Calculated properties

Task: estimate the DFT-LDA result for Al1 Mg3 Sc3 Zn2 (P-62m, #189) (remark: doubtful).
Answer: density of states within about 0.2 eV of the Fermi energy 0.739 states/eV per atom

Task: estimate the DFT-LDA result for C1 Se2 Ta1 W1 (P3m1, #156).
Answer: density of states within about 0.2 eV of the Fermi energy 0.323 states/eV per atom

Q: What does DFT-LDA give for Cu3 Ge1 La4 (Pmm2, #25) (under biaxial strain of +2.4% in the (001) plane)?
A: The density of states within about 0.2 eV of the Fermi energy is 1.116 states/eV per atom.

In the lab, unstrained Ni3Al (cubic Cu3Au type (L1_2), Pm-3m) shows an ordered moment of 0.075 μB (for Ni, magnetisation).
Q: What does DFT (PBEsol) give for γ′-trinickel aluminide (under biaxial strain of -0.8% in the (001) plane)?
A: The density of states within about 0.2 eV of the Fermi energy is 0.898 states/eV per atom, the Fermi velocity averaged over the Fermi surface is 2.384 10⁵ m/s, the spin polarisation in the vicinity of the Fermi level is -37.33 %, the highest spin moment of any atom is 0.253 μB, the total energy per atom referenced to zero strain is 1.058 meV/atom and the half-trace of the in-plane stress tensor (compression negative) is -1.938 GPa.

Q: What does HSE06 hybrid DFT give for Ni1 Ru3 (C2/m, #12)?
A: The density of states within about 0.2 eV of the Fermi energy is 0.837 states/eV per atom, the Fermi velocity averaged over the Fermi surface is 5.124 10⁵ m/s, the G_H is 176.4 GPa, the Hill Young's modulus E_H is 446.4 GPa, the Poisson's ratio ν_H in the Hill approximation is 0.265 and the polycrystalline longitudinal elastic wave velocity v_l is 6.821 km s⁻¹.

Task: estimate the r2SCAN meta-GGA result for LaYGaSi (Amm2).
Answer: density of states within about 0.2 eV of the Fermi energy 0.747 states/eV per atom, Fermi velocity averaged over the Fermi surface 2.804 10⁵ m/s, isotropically averaged Drude plasma energy 3.044 eV and bulk resistivity × MFP, directional mean 19.08 10⁻¹⁶ Ω m²

Q: What does r2SCAN+rVV10 give for S3 Sn1 Te1 Zr1 (P3m1, #156)?
A: The density of states within about 0.2 eV of the Fermi energy is 0.247 states/eV per atom.

Task: estimate the rSCAN result for ScAgGa (P-6m2) (-0.75% uniaxial strain along [1-100]).
Answer: density of states within about 0.2 eV of the Fermi energy 0.673 states/eV per atom, Fermi velocity averaged over the Fermi surface 4.418 10⁵ m/s, total energy per atom referenced to zero strain 0.556 meV/atom and longitudinal stress in uniaxial tension (+) or compression (−) -1.151 GPa

Task: estimate the SCAN result for Cd2 Ir1 (Fm-3m, #225) (with the lattice vectors of IrIn2).
Answer: density of states within about 0.2 eV of the Fermi energy 0.462 states/eV per atom and Fermi velocity averaged over the Fermi surface 5.851 10⁵ m/s

Task: estimate the BEEF-vdW result for Sn5 Zn1 (Cmmm, #65).
Answer: density of states within about 0.2 eV of the Fermi energy 0.559 states/eV per atom

Q: What does OFR2 give for γ''-NbNi3 (I4/mmm, #139)?
A: The density of states within about 0.2 eV of the Fermi energy is 0.415 states/eV per atom and the Fermi velocity averaged over the Fermi surface is 4.033 10⁵ m/s.

Task: estimate the WC result for Cu1 Si2 Y3 Zn3 (P-62m, #189).
Answer: density of states within about 0.2 eV of the Fermi energy 0.290 states/eV per atom

Task: estimate the GW (G0W0 from PBE) result for C1 Hf3 Si1 (Pm-3m, #221).
Answer: density of states within about 0.2 eV of the Fermi energy 0.740 states/eV per atom

Q: What does DFT (PBEsol) give for Fe1 In1 Ir1 Zr1 (F-43m, #216)?
A: The density of states within about 0.2 eV of the Fermi energy is 0.256 states/eV per atom, the Fermi velocity averaged over the Fermi surface is 2.394 10⁵ m/s, the G_H is 91.37 GPa, the Hill Young's modulus E_H is 237.4 GPa, the elastic modulus C11 is 293.1 GPa and the elastic modulus C12 is 148.4 GPa.

Task: estimate the HSE06 hybrid DFT result for ordered MoGe0.5Si1.5 (Cm, #8).
Answer: density of states within about 0.2 eV of the Fermi energy 0.054 states/eV per atom

Task: estimate the r2SCAN meta-GGA result for Cu1 Ti3 (P4/mmm, #123).
Answer: density of states within about 0.2 eV of the Fermi energy 0.855 states/eV per atom, G_H 53.65 GPa, Hill Young's modulus E_H 140.9 GPa, elastic modulus C11 199.0 GPa, elastic modulus C12 67.85 GPa and elastic modulus C13 107.2 GPa

Q: What does AM05 give for Al1 Mg1 Zn1 (F-43m, #216)?
A: The density of states within about 0.2 eV of the Fermi energy is 0.342 states/eV per atom and the Fermi velocity averaged over the Fermi surface is 10.11 10⁵ m/s.

Task: estimate the OFR2 result for Pd2 Ta1 (Immm, #71) (-0.75% uniaxial strain parallel to [001]).
Answer: density of states within about 0.2 eV of the Fermi energy 0.584 states/eV per atom, Fermi velocity averaged over the Fermi surface 5.293 10⁵ m/s, total energy per atom referenced to zero strain 0.705 meV/atom and longitudinal stress in uniaxial tension (+) or compression (−) -1.964 GPa

Task: estimate the DFT (PBEsol) result for Ge1 Ni1 Pt1 (P4/nmm, #129).
Answer: density of states within about 0.2 eV of the Fermi energy 0.156 states/eV per atom, G_H 41.71 GPa, Hill Young's modulus E_H 117.4 GPa, elastic modulus C11 258.2 GPa, elastic modulus C12 182.1 GPa and elastic modulus C13 167.4 GPa

Task: estimate the DFT (PBEsol) result for C1 O1 Ti4 (P2/m, #10) (with the lattice vectors of Zr4CO).
Answer: density of states within about 0.2 eV of the Fermi energy 1.042 states/eV per atom

Q: What does DFT-LDA give for Mo1 Nb2 Ti1 (Fm-3m, #225)?
A: The density of states within about 0.2 eV of the Fermi energy is 1.512 states/eV per atom and the Fermi velocity averaged over the Fermi surface is 4.352 10⁵ m/s.

Q: What does r2SCAN meta-GGA give for C1 Hf1 N1 Nb1 (P-6m2, #187)?
A: The density of states within about 0.2 eV of the Fermi energy is 0.153 states/eV per atom.

Q: What does DFT-LDA give for Mo1 Ni3 (Pmmm, #47) (with the lattice vectors of MoPt3)?
A: The density of states within about 0.2 eV of the Fermi energy is 1.498 states/eV per atom and the Fermi velocity averaged over the Fermi surface is 2.335 10⁵ m/s.

Task: estimate the OFR2 result for Mg3 Sc1 (P63/mmc, #194).
Answer: density of states within about 0.2 eV of the Fermi energy 0.896 states/eV per atom